Ga3O3(PO4) (R3m) | PBE | total magnetic moment per atom: 0.00 μB per atom
SrCaRhH₅ (No. 129) | r2SCAN | enthalpy of formation: -0.67 eV/atom
KMnVO₄ (No. 150) | r2SCAN+U | average volume per atom: 16.3 Å3/atom [experiment: KMnVO4 (P21/c): volume 14.10 Å³/atom (293 K, diffraction)]
CsSb₂O₃Br (No. 160) | r2SCAN+rVV10 | total magnetic moment per atom: 0.00 μB per atom
Ba₂CdP₂ (No. 36) | HSE06 | average volume per atom: 30.6 Å3/atom
KCrSnO₄ (No. 6) | r2SCAN+U | maximum local magnetic moment: 2.48 μ_B | μ_0M: 0.00 T | lowest energy among non-FM spin configurations, referenced to FM: -6 meV per magnetic atom
Cs₂NaP₇ (No. 8) | HSEsol | computed energy gap: 2.54 eV
LiNiFeO3 (R3m) | r2SCAN | calculated density: 4.92 g/cm3 | cohesive energy (E_coh): 4.84 eV/atom
Eu2O2H (R3m) | PBE | average volume per atom: 15.6 Å3/atom
K2BaOsO6 (Fm-3m) | r2SCAN | enthalpy of formation: -1.77 eV/atom
La₄Y₂O₉ (No. 12) | PBE | calculated density: 6.03 g/cm3 | energy relative to competing phases: 35 meV atom⁻¹ | cohesive energy (E_coh): 7.00 eV/atom
LiZnP (P63mc) | r2SCAN+rVV10 | average volume per atom: 14.8 Å3/atom [experiment: LiZnP (F-43m): volume 16.08 Å³/atom (diffraction)]
Sr2GaUO6 (P21/c) | r2SCAN | computed energy gap: 1.93 eV
La2AlO3N (I4mm) | r2SCAN | total magnetic moment per atom: 0.00 μB per atom
BaTaNbO₆ (No. 162) | PBE | enthalpy of formation: -2.94 eV/atom
EuCdPH (No. 166) | r2SCAN | enthalpy of formation: -0.70 eV/atom
NbMn2Co4Al (P4/mmm) | r2SCAN | computed energy gap: 0.00 eV
ZrNiBe₂ (No. 166) | r2SCAN | average volume per atom: 12.1 Å3/atom
PrN (No. 186) | r2SCAN | calculated density: 6.22 g/cm3 [experiment: PrN (phase not stated): density 7.49 g/cm³ (theoretical density, cubic)]
Y₃RhSi₃ (No. 12) | r2SCAN | calculated density: 5.32 g/cm3 | energy relative to competing phases: -1 meV atom⁻¹ | cohesive energy (E_coh): 5.54 eV/atom | density of states at the Fermi energy: 0.52 per eV per atom
CaMgBeP₂ (No. 156) | r2SCAN | average volume per atom: 19.0 Å3/atom
CdTe (No. 181) | PBE | average volume per atom: 32.3 Å3/atom [experiment: CdTe (F-43m): volume 34.01 Å³/atom (diffraction)]
LiBaSb (No. 189) | HSEsol | average volume per atom: 31.2 Å3/atom [experiment: LiBaSb (P63/mmc): volume 31.22 Å³/atom (293 K, diffraction)]
Ba3Fe2O7 (Pm) | r2SCAN+U | total magnetic moment per atom: 0.00 μB per atom
AgYCl₆ (No. 5) | r2SCAN+rVV10 | calculated density: 3.06 g/cm3 | energy relative to competing phases: 96 meV atom⁻¹ | cohesive energy (E_coh): 3.41 eV/atom
SbO₂F (No. 12) | r2SCAN+rVV10 | modulus of rigidity (G): 38 GPa | Young's modulus (Y): 92 GPa
LiNiFeV₂O₈ (No. 1) | r2SCAN+U | average volume per atom: 11.2 Å3/atom
ReAlSi (I4mm) | PBE | enthalpy of formation: -0.46 eV/atom
K₂FeO₄ (No. 62) | r2SCAN | computed energy gap: 1.81 eV
BaHg(CO₃)₂ (No. 14) | r2SCAN | enthalpy of formation: -1.74 eV/atom
Rb4NiO5 (P-1) | r2SCAN+U | maximum local magnetic moment: 0.80 μ_B | μ_0M: 0.00 T | lowest energy among non-FM spin configurations, referenced to FM: -1 meV per magnetic atom
RbNbBr₃ (No. 194) | r2SCAN | total magnetic moment per atom: 0.00 μB per atom